First-principles data

Calculations on rutile NbO2 in P4_2/mnm with DFT (PBE) (remark: doubtful: it includes the strain energy of another functional's geometry) yield an E_f of -2.48 eV/atom. Experimentally, NbO2 (P42/mnm) has a formation enthalpy of -190.9 kcal/mol (tetragonal, TiO2 type, 298 K).
With DFT (PBE), we obtain for WZ InP a calculated energy gap of 0.50 eV. When InP (P63mc) is measured, the band gap is 1.42 eV (nanostructure, 300 K, photoluminescence).
Calculations on chalcopyrite GaAgTe2 with DFT (PBE) yield a unit-cell edge length a of 6.392 angstrom, a c of 12.32 angstrom, a theoretical density of 5.709 g/cm³ and a mean NN distance of 2.707 angstrom. Experiment gives GaAgTe2 (I-42d) a = 6.301, c = 11.96 Å (chalcopyrite, 298 K) and a density of 6.05 g/cm³ (chalcopyrite, X-ray).
Calculations on GaB2AsSb2 in Imm2 with PET-OMat-S (machine-learned potential) yield a compression modulus of 82 GPa.